First-principles data

PBE run on ordered GeS₀.₂Se₀.₂Te₀.₆ (space group No. 8), +1% uniaxial strain along [010] finished: maximum distance from Se to its first-shell neighbors = 2.706 Å, mean strain normal to the load axis = -0.322 %
PET-OMAD-S (machine-learned potential) run on hexagonal GaP, -0.75% biaxial strain in the (0001) plane finished: E_strained − E_unstrained = 1.297 meV atom⁻¹, mean in-plane stress (negative in compression) = -1.405 GPa
PBEsol run on sellaite (MgF₂), +0.5% biaxial strain in the (001) plane finished: strain perpendicular to the (001) plane = -0.314 %
rSCAN run on BiAlO₃ (space group No. 99) (remark: doubtful: it includes the strain energy of another functional's geometry) finished: formation energy per atom = -2.35 eV/atom
GW (G0W0@PBEsol) run on BN (space group No. 42) finished: calculated band gap = 4.98 eV [lab value: BN (hexagonal, P63/mmc): band gap 6.0 eV (direct)]
MACE-MPA-0 (machine-learned potential) run on Re₃Ir₅ (space group No. 25) finished: G_H = 197.1 GPa, Hill Young's modulus E_H = 506.7 GPa
LAK run on MoCo₂ (space group No. 227), +1.5% uniaxial strain along [001] finished: calculated band gap = 0.00 eV
PET-OMat-S (machine-learned potential) run on B31 NiSi finished: lowest zone-center optical phonon frequency (negative if imaginary) = 156.5 cm^-1
r²SCAN run on ordered Hf₀.₅Ti₀.₅O₂ (space group No. 119), -2.4% biaxial strain in the (001) plane finished: calculated E_g (direct) = 3.152 eV
Stillinger-Weber (force field) run on ordered Mo₀.₅W₀.₅Te₂, two-dimensional (2D) nanosheet, +1.5% biaxial strain in its plane finished: E_strained − E_unstrained = 5.285 meV atom⁻¹, avg. in-plane σ_2D (tension > 0) = 1.485 N/m
PBE run on WTi₂CrN₄ (space group No. 164) (remark: not the ground state) finished: magnetization M = 0.26 μ_B/atom
r²SCAN run on YNiSn₂O₇ (space group No. 67) finished: maximum site-projected spin moment = 0.960 μ_B
PBE run on PbCdSSe (space group No. 156) finished: orientationally averaged effective hole mass (harmonic average) = 0.703 m_0
r²SCAN run on TiNb (space group Pmmn) finished: density of states at the Fermi energy = 0.901 states/eV per atom
AM05 run on InSb (space group Immm) finished: N(E) within ~0.2 eV of E_F = 0.396 states/eV per atom, average Fermi velocity = 12.30 10⁵ m/s
r²SCAN run on Sr₂OCl₂ (space group No. 65) (remark: doubtful) finished: orientationally averaged effective hole mass (harmonic average) = 2.252 m_0
PET-OMat-S (machine-learned potential) run on Fe₂Mo (space group No. 194) finished: formation energy per atom = -0.01 eV/atom
PBEsol run on ScInN2 (space group C2/m), +4.5% biaxial strain in the (001) plane finished: electron effective mass = 0.15 m_0
r²SCAN run on PbMg3Se2Te2 (space group R3m) finished: electron effective mass = 0.26 m_0
PBEsol run on B₇N₆P (space group No. 119) finished: cell volume per atom = 6.6 Å3/atom
PBEsol run on W3MoO12 (space group I4mm), +1.2% biaxial strain in the (001) plane finished: a-axis length = 7.615 Å, unit-cell edge length c = 7.802 Å, crystal density = 6.163 g/cm³, average nearest-neighbour interatomic distance = 1.839 Å, distance from molybdenum to the closest atom in its first coordination shell = 1.742 Å, maximum distance from Mo to its first-shell neighbors = 1.912 Å
r²SCAN run on LuFeAl₂O₆ (space group No. 155) (remark: not the ground state) finished: magnetization M = 0.50 μ_B/atom
MACE-MPA-0 (machine-learned potential) run on Cd₅Zn₂SSe₆ (space group No. 160), +4.5% biaxial strain in the (10-10) plane, other dimensions held finished: E_strained − E_unstrained = 33.09 meV atom⁻¹, mean in-plane stress (negative in compression) = 3.874 GPa
PBEsol run on La₂Ti₂O₅Te (space group No. 123) finished: cell volume per atom = 15.3 Å3/atom
PBE run on LiPt (space group No. 187) finished: resistivity–mean free path product in the basal plane = 7.289 10⁻¹⁶ Ω m², ρλ along the c-axis = 31.83 10⁻¹⁶ Ω m²
HSE06 run on TiZrS4 (space group P3m1), +1.5% uniaxial strain along [11-20], other dimensions held finished: calculated E_g (direct) = 1.116 eV
PBEsol run on K2Na3Br5 (space group I4/mmm) finished: electron effective mass = 0.34 m_0
LDA run on TiSiTe2 (space group Pmm2) finished: density of states at the Fermi energy = 0.526 states/eV per atom
MACE-MPA-0 (machine-learned potential) run on LaScNb₂O₈ (space group No. 82), +3% uniaxial strain along [001], other dimensions held finished: E_strained − E_unstrained = 5.024 meV atom⁻¹, σ_uniaxial (tensile > 0) = 3.939 GPa
PET-OMat-S (machine-learned potential) run on BP (space group No. 166) finished: cell volume per atom = 11.8 Å3/atom [lab value: BP (F-43m): volume 11.68 Å³/atom (diffraction)]
PBEsol run on PbTl2GeTe2, sheet, -2.4% uniaxial strain along a shortest lattice vector finished: E_strained − E_unstrained = 2.762 meV atom⁻¹, 2D uniaxial stress σ (positive in tension) = -1.274 N/m
PBEsol run on ordered Cs₀.₅Rb₀.₅GeCl₃ (space group No. 6), -0.8% uniaxial strain along [100] (remark: doubtful) finished: orientationally averaged effective hole mass (harmonic average) = 2.025 m_0